Simulation summary

Formula	Symmetry	System	experiment	Theory	Calculated bandgap [eV]
LiNbRhTl intermetallic	No. 216	-	-	MS-B86bl	0.95
BaClO2Y	No. 99	-	-	TASK	5.36
Ge5SSe3Te	No. 107	-	-	HISS	0.60
copper aluminum selenide (CuAlSe2)	No. 84	+2.25% (001) biaxial strain	unstrained CuAlSe2 (I-42d): band gap = 2.67 eV (direct)	r2SCANh	3.58
VRuCu2 intermetallic	No. 123	-	-	rSCAN	0.00
Rb2SrCd2S4	C2/m	+2% biaxial strain in the (001) plane	-	DD-RSH-CAM	3.52
Nb2GaC	R3m	-	-	PBEsol	0.00
Ga2SSeTe2Zn	No. 1	-	-	r2SCAN0	2.62
rock-salt YN	Fm-3m	-3% uniaxial strain along [001]	unstrained YN (Fm-3m): band gap = 1.5 eV	QSGW	1.13
K4Li2Na2Se3Te	No. 42	-	-	evGW0@r2SCAN	4.07
magnesium zinc indium oxide (MgZn2In2O6)	No. 160	-1% (11-20) biaxial strain	-	HSE06	2.60
barium gadolinium oxide (BaGd2O3)	No. 12	-	-	PBEsol	0.00
AgPF6	Fm-3m	-	-	HSE06	5.27
tin selenide (Sn3Se4)	No. 55	same cell size and shape as Pb3Se4	-	mTASK	0.00
NbPtGa intermetallic	No. 216	-	-	HSE06	1.09
BiCd2O6Sb	No. 148	-	-	HSE06	2.83
AgAlIn2	Amm2	-	-	mBEEF	0.00
Na2GeBr4	Cmmm	-	-	r2SCAN	3.07
ordered Sn0.125Ge0.875	No. 121	-	Sn0.125Ge0.875 (alloy, Fd-3m): band gap = 0.49 eV (film, 4 K, photoluminescence peak)	r2SCAN+SOC	0.00
CdMg3SeTe3	Amm2	-	-	PBEsol	1.27
Cd3STe3Zn	No. 156	-	-	PBE0+SOC	1.23
ordered MgSe0.5Te0.5	No. 166	under biaxial strain of -2.4% in the (0001) plane, other dimensions fixed	-	HSEsol	0.99
Ga2Sc2AlN5	R3m	at 3 GPa	-	HSE06	1.84
F2Li2O6SeTe	No. 8	-	-	HSE06+D3(BJ)	4.88
ordered Cd0.25Mg0.75O	No. 160	-	-	HSE06	2.60
Ti5Ga	Cmmm	-	-	HSE06	0.00
SSeSn	No. 186	-	SSeSn (alloy, P-3m1): band gap = 1.59 eV (nanostructure, diffuse reflectance)	SG4	0.74
GePd3Pt3Si2	No. 189	-	-	TASK	0.00
calcium gold silicide (CaAu3Si)	No. 107	-	-	r2SCAN	0.00
magnesium bromide (MgBr2)	No. 166	-	MgBr2 (P-3m1): band gap = 8.2 eV	HSE06+D3	5.70
In2Al3P4Sb	R3m	-	-	HSE06	1.28
strontium magnesium zinc fluoride (SrMgZn2F8)	No. 65	+2.4% (001) biaxial strain	-	B1WC	6.67